formula  symmetry  system  theory  remark  result  measured
FeCo3  P-3m1  (10-10) surface, 10.6 Å film  HSE06  doubtful: it includes the strain energy of another functional's geometry  surface energy per unit area 1.62 J m⁻²  -
MgZr6Al  P4/mmm  Mn substituting for Mg, 1 in 4  r2SCAN+rVV10  -  near-Fermi-level density of states (DOS, window half-width ≈ 0.4 eV) 0.896 states/eV per atom; spin polarisation near the Fermi level 1.38 %; largest atomic spin magnetic moment 4.232 μ_B  -
tetragonal K4Ca4AsP3  I4mm  -  MACE-MPA-0 (machine-learned potential)  -  G_VRH 10.38 GPa; Hill Young's modulus E_H 27.21 GPa; frequency of the highest optical mode at Γ in the computed cell 249.5 cm^-1; mixing energy relative to KCaAs and KCaP in the P4/nmm structure 2.804 meV per atom; ν_H 0.311; speed of sound (longitudinal, polycrystalline) 4.208 km s⁻¹  -
tetragonal Mg2MnRh3  P4/mmm  -  PBEsol+DMFT  -  maximum PM-phase persistent d-shell moment 3.618 μ_B; maximum instantaneous local moment of a d shell 3.780 μ_B  -
tetragonal Ti5Se4  I4/m  chlorine substituting for selenium, 1 in 12  LDA  -  near-Fermi-level density of states (DOS, window half-width ≈ 0.4 eV) 0.750 states/eV per atom  -
orthorhombic KH2CoPO5  Pmn2_1  neutral vacant potassium site, 40-atom cell, from the pure elements  PBEsol  -  E_f 2.91 eV  -
SrS3  -  (100) film, about 13 Å thick, with O for the outermost S  sX-LDA  doubtful: the cells may differ in a second way, such as a distortion that only some of them made, so their differences needn't come from the stated change  calculated E_g (direct) 2.511 eV  -
In3Ga5Se4S4  Pm  sheet, 1 layer  rVV10  -  energy of cleavage 0.31 J m⁻²  -
tetragonal BaIn2Sb  P4mm  neutral indium-on-barium antisite, 32-atom cell, from the pure elements  r²SCAN  -  E_f 2.71 eV  -
Ba2TbSbO6  Fm-3m  -  PBEsol  -  a-axis lattice constant 8.426 Å  a = 8.452 Å (diffraction)
hexagonal RhAl3  P6_3/mmc  gallium substituting for aluminum (3-fold site), 1 in 24  r²SCAN  -  near-Fermi-level density of states (DOS, window half-width ≈ 0.4 eV) 0.194 states/eV per atom  -
trigonal Hf2Zr2VS10  P3m1  arsenic substituting for sulfur (site 2 of 10), 1 in 30  rVV10  doubtful: the moment doesn't fit the electron count, so bands are partly filled on this k-mesh  total magnetization of the cell 3.252 μ_B; largest atomic spin magnetic moment 1.192 μ_B  -